With PBEsol, we obtain for monoclinic LaAgW2O8 (space group C2/m, no. 12) (-2% equibiaxial strain in (001)) a maximum distance from O to its first-shell neighbors of 2.117 Å and an out-of-plane strain ε_⊥ for the (001) orientation of 2.162 %. Calculations on orthorhombic Ti2N2O (space group Cmc2_1, no. 36) with MACE-MPA-0 (machine-learned potential) yield a Hill shear modulus of 25.72 GPa, an isotropic Young's modulus in the Voigt–Reuss–Hill (VRH) scheme of 68.76 GPa, an isotropic Poisson ratio (VRH) of 0.336, a longitudinal sound velocity v_l (polycrystalline) of 6.157 km/s, a transverse sound velocity v_t of the polycrystalline aggregate of 3.057 km/s and a Debye temperature Θ_D from the average sound velocity of 398.3 K. Calculations on rhombohedral Al2PAs (space group R3m, no. 160) with revPBE yield a theoretical band gap E_g of 1.43 eV. With PET-OMat-S (machine-learned potential), we obtain for Fe3NiO4 (space group Pmmm) (remark: without LO-TO splitting) a highest phonon wavenumber at q = 0 (without LO–TO splitting) of 491 1/cm. Calculations on orthorhombic CdZnSSe (space group Pmm2, no. 25) (-0.8% strain applied along the [001] axis) with PBE (remark: doubtful) yield a direction-averaged optical dielectric constant of 6.936 and a zero-frequency electronic refractive index (directional average) of 2.634. Calculations on tetragonal RbLi2BaSe4 (space group I4mm, no. 107) with LDA (remark: doubtful) yield a DOS near E_F (about ±0.2 eV) of 0.244 states/eV per atom. In the lab, unstrained AgLa (Pm-3m) shows a volume of 26.58 Å³/atom (diffraction). With PBEsol, we obtain for CsCl-type AgLa (+2% equibiaxial strain in (001)) a mean atomic volume of 26.5 A^3/atom. Calculations on monoclinic Al6N5Sb (space group Cm, no. 8) with PET-OMat-S (machine-learned potential) yield a bulk elastic modulus of 98 GPa. With r2SCAN, we obtain for GaAlAsP (space group I212121) a bulk elastic modulus of 82 GPa. Experiment gives unstrained AlSb (F-43m) a smallest direct gap of 2.22 eV (300 K). With GW (G₀W₀@PBE), we obtain for AlSb (space group F-43m) (+3% biaxial strain in the (001) plane) a theoretical lowest direct bandgap of 1.692 eV. With PBEsol, we obtain for monoclinic TaTiV2O8 (space group Cm, no. 8) (-3% equibiaxial strain in (001)) a maximum distance from O to its first-shell neighbors of 2.323 Å and an out-of-plane strain ε_⊥ for the (001) orientation of 2.791 %. With PBE, we obtain for Ga (space group C2/c) a DOS near E_F (about ±0.2 eV) of 0.365 states/eV per atom and an energy relative to the I-43d phase of -3.69 meV/atom. Calculations on trigonal Ga8Te2Se5S (space group P3m1, no. 156) (-1% strain applied along the [11-20] axis) with HSE06@PBE yield a theoretical lowest direct bandgap of 0.954 eV. With LDA, we obtain for monoclinic GeHf5N8 (space group Pm, no. 6) a theoretical lowest direct bandgap of 1.311 eV. With GFN1-xTB (tight binding), we obtain for rhombohedral HfSi5N8 (space group R-3m, no. 166) a bulk elastic modulus of 223 GPa. Calculations on cubic NaS (space group Pm-3m, no. 221) with PET-OMat-S (machine-learned potential) yield an energy relative to the P63/mmc phase of 387.3 meV/atom.